## clausthalite (lead selenide)
hybrid DFT (HSE06) results
lattice parameter a: 6.167 Å
experimental value: a = 6.147 Å (300 K)

## AgNbO3 [Pbcm]
RPBE results
theoretical bandgap energy: 2.31 eV
experimental value: optical gap 2.8 eV (roughly, at an unstated temperature, by optical absorption, on a polycrystal)

## cubic strontium chloride
HSE06+D3 results
TO phonon frequency at Γ: 148 cm⁻¹
experimental value: zone-centre TO phonon 138 cm⁻¹ (single crystal, 300 K, from classical oscillator fit to measured reflectivity, far-infrared reflectivity)

## La5Si3 [I4/mcm]
BEEF-vdW results
ΔHf: -0.59 eV per atom

## skutterudite iridium triarsenide
r2SCAN0 results
theoretical bandgap energy: 1.43 eV

## CsCl-type cesium bromide
PET-MAD, harmonic, on a structure that the potential relaxed and DFT didn't results
TO phonon frequency at Γ: 71.0 cm⁻¹
experimental value: zone-centre TO phonon 73 cm⁻¹ (CsCl type, infrared reflectivity oscillator fit)

## beta-ruthenium tetraphosphide, structure relaxed at the r²SCAN level
G₀W₀@r2SCAN results
theoretical bandgap energy: 1.65 eV
experimental value: band gap 0.64 eV (h, triclinic, powder, 400 to 550 K, thermal gap, twice the resistivity activation energy, resistivity vs temperature)

## γ-silver iodide
r2SCAN+D4 results
ΔHf: -0.28 eV per atom
experimental value: formation enthalpy -14.91 kcal/mol (zinc blende (γ))

## CdLi2GeS4 [Pmn2_1]
RPBE results
V/N: 22.8 Å³ per atom
experimental value: volume 21.10 Å³/atom (296 K, diffraction)

## Mo5Ge3 [P6_3/mcm]
PBE+D3 results
local spin moment on Mo: 0.00 μ_B

## CoTiO3 (cobalt titanate) [R-3]
hybrid DFT (HSE06) results
lattice parameter a: 5.057 Å
lattice parameter c: 13.898 Å
experimental value: a = 5.066, c = 13.918 Å (ilmenite type, 298 K, X-ray diffraction)

## orthorhombic perovskite lanthanum gallate
r2SCAN+D3 results
theoretical lowest direct bandgap: 4.59 eV
experimental value: band gap 4.4 eV (orthorhombic perovskite)

## rock-salt potassium iodide
BLYP results
theoretical lowest direct bandgap: 3.73 eV
experimental value: band gap 6.2 eV (B1 (NaCl-type))

## topaz-OH (Al2SiO6H2) [Pnma]
HSEsol results
V/N: 8.0 Å³ per atom

## B1 silver bromide
RPBE results
modulus of elasticity in shear (isotropic): 5.77 GPa
isotropic modulus of elasticity E: 16.2 GPa
isotropic Poisson's ratio: 0.402
single-crystal elastic constant C11: 32.7 GPa
single-crystal elastic constant C12: 25.1 GPa
single-crystal elastic constant C13: 25.1 GPa
experimental value: shear modulus 8.89 GPa (rock salt, 298 K, Hill average of single-crystal constants, ultrasonic pulse), Young's modulus 24.7 GPa, Poisson's ratio 0.401 (isotropic-solid value), C11 56 GPa (NaCl structure), C12 33 GPa (single crystal, 293 K, ultrasonic)

## aragonite-type barium carbonate
BLYP results
lattice parameter a: 6.705 Å
lattice constant b: 5.408 Å
lattice parameter c: 9.052 Å
experimental value: a = 6.436, b = 5.31, c = 8.912 Å (298 K, diffraction, on the paper's own axes)

## rhombohedral chromium tribromide
SCAN results
lattice parameter a: 6.368 Å
lattice parameter c: 18.954 Å
experimental value: a = 6.26, c = 18.2 Å (hexagonal cell)

## chalcocyanite (copper sulfate)
revTPSS results
ΔHf: -0.99 eV per atom
experimental value: formation enthalpy -771.4 kJ/mol (chalcocyanite, 298.15 K)

## WOF4 (tungsten oxytetrafluoride) [P-1]
DFT (PBEsol) results
remark: it relaxed far from the starting structure
theoretical lowest direct bandgap: 4.63 eV

## bcc chromium
B3LYP results
B0: 89 GPa
experimental value: bulk modulus 160.2 GPa

## rock-salt neodymium nitride, structure relaxed at the r²SCAN level
DD-r2SCANH results
remark: 4f levels left out
theoretical lowest direct bandgap: 0.46 eV

## chalcopyrite zinc silicon phosphide [I-42d]
r2SCAN+D3 results
B0: 97 GPa
experimental value: bulk modulus 97.5 GPa (powder)

## β-manganese sulfide [F-43m]
DFT (PBE) results
lattice parameter a: 5.476 Å
experimental value: a = 5.611 Å (sphalerite, 298 K, X-ray diffraction)

## Heusler MnRh2Ge [Fm-3m]
hybrid DFT (HSE06) results
local spin moment on Rh: 0.50 μ_B
local spin moment on Mn: 4.10 μ_B